In experiments on unstrained ZnO (P63mc), the electron mass is 0.3 m_e. DFT (PBE) predicts that wurtzite ZnO in P6_3mc, No. 186 (+1% biaxial strain parallel to (0001)) has an effective mass of electrons of 0.13 m_0. Experimentally, unstrained PbSe (Fm-3m) has an electron mass of 0.3 m_e (density-of-states). WC gives rock-salt PbSe in Fm-3m (+2.25% biaxial strain in the (001) plane, other dimensions held) (remark: doubtful: the gap is so narrow that the bands may be inverted) an effective mass of electrons of 0.11 m_0. When unstrained SiC (zincblende, F-43m) is measured, the electron mass is 0.31 m_e. GFN1-xTB (tight binding) predicts that 3C-SiC (strained +3.6% in shear between [001] and [110]) (remark: doubtful) has an effective mass of electrons of 0.43 m_0. DFT (PBE) predicts that Na2HI in P4/mmm, No. 123 (remark: doubtful) has an effective mass of electrons of 0.34 m_0. DFT (r2SCAN) gives CsSbF6 in R-3, No. 148 (constrained to the CsBrF6 lattice) an effective mass of electrons of 0.86 m_0. DFT (LDA) predicts that Ca3Ga3SnGe2H3 in R3 (remark: doubtful: the gap is so narrow that the bands may be inverted) has an effective mass of electrons of 0.25 m_0. When CdSe (F-43m) is measured, the electron mass is 0.119 m_e (film, doped, 10.5 nm, 4.2 K, cyclotron resonance). DFT (LDA) predicts that zinc-blende CdSe in F-43m (+2.4% biaxial strain in the (111) plane, other dimensions held) has an effective mass of electrons of 0.04 m_0. DFT (PBEsol) gives Pb2CdSTe2 in P-3m1, No. 164 (remark: doubtful: the gap is so narrow that the bands may be inverted) an effective mass of electrons of 0.19 m_0. DFT (PBEsol) predicts that HfPtSi in F-43m has an effective mass of electrons of 1.05 m_0. When ZnS (P63mc) is measured, the electron mass is 0.28 m_e (experimental value quoted from Madelung's 1992 compilation). DFT (PBE) predicts that wurtzite ZnS has an effective mass of electrons of 0.18 m_0. As measured, unstrained InP (zincblende, F-43m) has an electron mass of 0.077 m_e (300 K). DFT (PBEsol) gives zinc-blende InP (+1% biaxial strain parallel to (111)) an effective mass of electrons of 0.04 m_0. When unstrained Cu2O (cuprite, Pn-3m) is measured, the electron mass is 1 m_e (single crystal, 1.2 K, magneto-absorption up to 32 T with exciton level fit). MS2 predicts that Cu2O in Pn-3m (+1% biaxial strain in the (001) plane) has an effective mass of electrons of 0.99 m_0. DFT (r2SCAN) predicts that cubic SrF2 (+1.5% biaxial strain parallel to (110)) has an effective mass of electrons of 0.52 m_0. DFT (PBEsol) predicts that Al2S3 in R-3c, No. 167 has an effective mass of electrons of 0.45 m_0. LAK predicts that AlB2N2P in P3m1, No. 156 has an effective mass of electrons of 0.42 m_0. When CdIn2Se4 (phase not stated) is measured, the electron mass is 0.15 m_e (approximate, nearly independent of composition across the CdIn2Se4-CdIn2Te4 alloys, thermoelectric power). PBEsol+D3 predicts that β-CdIn2Se4 in I-4, No. 82 has an effective mass of electrons of 0.10 m_0. DFT (PBEsol) gives ScGaPAs in P3m1, No. 156 (remark: doubtful) an effective mass of electrons of 0.58 m_0. Measurements on Si (phase not stated) at ambient pressure find an electron mass of 0.19 m_e (light electrons (smaller of two masses)). revPBE predicts that hexagonal diamond Si in P6_3/mmc, No. 194 (at a pressure of 8 GPa) has an effective mass of electrons of 0.27 m_0. DFT (PBEsol) gives Li3AgBr4 in Pm-3m an effective mass of electrons of 0.25 m_0. In experiments on unstrained In0.75Ga0.25As (alloy, F-43m), the electron mass is 0.038 m_e (30 nm, 1.8 K, far-infrared cyclotron resonance). DFT (PBEsol) gives ordered In0.75Ga0.25As in P-4m2, No. 115 (constrained to the In3GaP4 lattice) (remark: doubtful: the gap is so narrow that the bands may be inverted) an effective mass of electrons of 0.02 m_0. DFT (r2SCAN) gives BaAlGeH in P3m1, No. 156 (+2% equibiaxial strain in (0001), other strain components zero) an effective mass of electrons of 0.39 m_0. PBEsol+SOC gives cubic Rb2Se an effective mass of electrons of 0.31 m_0. DFT (PBE) gives defect chalcopyrite HgGa2Te4 in I-4 an effective mass of electrons of 0.08 m_0. DFT (PBEsol) gives Li2ZrN2 in P-3m1, No. 164 (-0.8% biaxial strain parallel to (0001)) an effective mass of electrons of 0.67 m_0.